Calculated properties

We ran rVV10 on C$_{24}$H$_{18}$N$_{6}$ [P$\bar{1}$, triclinic] (pressurized to 1 GPa) (remark: doubtful: the gap is so narrow that the bands may be crossed or inverted) and found that its calculated lowest direct bandgap is 0.176 eV. We ran PBEsol on the Ta-V-Rh compound TaV$_{5}$Rh$_{2}$ [P$\bar{4}$m2, tetragonal] ((001) in-plane biaxial strain of -2%) (remark: doubtful: the average over energy may be far from the value at the Fermi level itself, and can even change the other way) and found that its mean density of states in a window of roughly ±0.2 eV centred on E$_{F}$ is 0.820 states/eV per atom. We ran PBEsol+SOC on the U-Ga compound UGa [Cmmm, orthorhombic] (optimized from a Cmmm geometry) (remark: doubtful) and found that its total magnetic moment per atom is 0.09 μB per atom. We ran LDA on the Pt-Mg compound PtMg$_{7}$ [Fm$\bar{3}$m, cubic] and found that its mean density of states in a window of roughly ±0.2 eV centred on E$_{F}$ is 0.378 states/eV per atom. We ran r2SCAN on the Ti-Mo compound Ti$_{2}$Mo$_{5}$ [C2/m, monoclinic] and found that its average Ti-site bond length (14 nearest neighbors) is 2.917 Å. We ran r2SCAN on InB$_{2}$N$_{3}$ [P6$_{3}$/m, hexagonal] (pressurized to 1 GPa) and found that its hole conductivity effective mass (directional harmonic mean) is 1.613 m_e. When the Sr-V-Al compound SrV$_{2}$Al$_{9}$ [P6/mmm, hexagonal] is calculated with PBEsol+SOC, the mean density of states in a window of roughly ±0.4 eV centred on E$_{F}$ is 0.504 states/eV per atom. We ran TASK on CdPb$_{3}$S$_{2}$Se$_{2}$ [R3m, rhombohedral] and found that its hole conductivity effective mass (directional harmonic mean) is 0.329 m_e. When niobium nitride (NbN) [Cmcm, orthorhombic] (keeping the MoN lattice) is calculated with MS0, the mean density of states in a window of roughly ±0.4 eV centred on E$_{F}$ is 0.296 states/eV per atom. When Zn$_{7}$S$_{2}$Te$_{5}$ [R3m, rhombohedral] is calculated with r2SCAN, the calculated E$_{gap}$ is 0.80 eV. When Sn5SiGe6 [P3m1] (-3% biaxial strain in the (0001) plane) is calculated with r2SCAN, the unit-cell edge length a is 4.139 Å, the lattice parameter c is 21.23 Å, the crystal density is 5.576 g/cc, the average distance from each atom to its closest neighbor is 2.521 Å, the minimum first-shell coordination distance d$_{min}$ of Si is 2.496 Å and the maximum first-shell Si–neighbour separation r$_{max}$ is 2.604 Å. We ran r2SCAN on Ni12AlP3 [P4/mmm] (at 6 GPa) and found that its unit-cell edge length a is 3.443 Å, its lattice parameter c is 13.77 Å, its crystal density is 8.383 g/cc, its average distance from each atom to its closest neighbor is 2.388 Å, its minimum first-shell coordination distance d$_{min}$ of P is 2.348 Å and its maximum first-shell P–neighbour separation r$_{max}$ is 2.483 Å. We ran MACE-MPA-0 (machine-learned potential) on fcc Ru ((111) in-plane biaxial strain of +0.5%) and found that its V/N is 14.1 Å³ per atom. As measured, unstrained Ru (P63/mmc) has a volume of 13.57 Å³/atom (diffraction). We ran r²SCAN+rVV10 on Bi$_{4}$Pb$_{4}$Se$_{5}$Te$_{5}$ [Pm, monoclinic] and found that its unit-cell edge length a is 7.536 Å, its cell length b is 4.357 Å, its lattice parameter c is 17.42 Å, its crystal density is 7.833 g/cc, its average distance from each atom to its closest neighbor is 3.020 Å and its β (conventional cell) is 90.22 degrees. We ran PBEsol on AgHSe [Cc, monoclinic] and found that its softest optical mode frequency at q = 0 (negative if unstable) is 44.94 cm^-1, its strong-absorption onset (α = 10 μm⁻¹) is 1.947 eV, its optical reflectance for 589 nm light is 31.26 %, its RI at 589 nm is 3.400, its imaginary refractive index (589 nm) is 0.651 and its RI at 193 nm is 1.967. We ran rev-vdW-DF2 on hafnium titanium telluride (HfTiTe$_{4}$) [P2/m, monoclinic] and found that its formation energy per atom is -0.76 eV per atom. When manganese germanide (Mn$_{8}$Ge) [I4/mmm, tetragonal] (+1.6% biaxial strain in (001), no Poisson relaxation) is calculated with HSE06, the calculated E$_{gap}$ is 0.00 eV. When tantalum cobalt sulfide (TaCoS$_{5}$) [Cmcm, orthorhombic] is calculated with r²SCAN+rVV10, the formation energy per atom is -0.70 eV per atom. We ran HSE12 on CaIr2Sn7 [I4/mmm] and found that its calculated E$_{gap}$ is 0.00 eV. We ran PBEsol on strontium aluminum niobium oxide (Sr$_{2}$AlNbO$_{6}$) [P4/mmm, tetragonal] and found that its V/N is 12.0 Å³ per atom. When Pt$_{4}$VS$_{3}$Se$_{7}$ [P3m1, trigonal] is calculated with r²SCAN+D3(BJ), the V/N is 20.2 Å³ per atom. We ran evGW@r²SCAN on KrF3 [P21/c] (at 1 GPa) and found that its calculated lowest direct bandgap is 7.993 eV. When scandium silver hafnium selenide (ScAgHfSe$_{4}$) [Imma, orthorhombic] is calculated with r2SCAN, the crystal density is 6.132 g/cc, the average distance from each atom to its closest neighbor is 2.624 Å, the unit-cell edge length a is 7.864 Å, the cell length b is 7.949 Å, the lattice parameter c is 11.21 Å and the average Hf-site bond length (6 nearest neighbors) is 2.678 Å. When C8H20Cu2I2N4S4 [P-1] (at 2 GPa) is calculated with rVV10, the V/N is 11.0 Å³ per atom. In experiments on C8H20Cu2I2N4S4 (P-1) at ambient pressure, the volume is 12.75 Å³/atom (296 K, diffraction).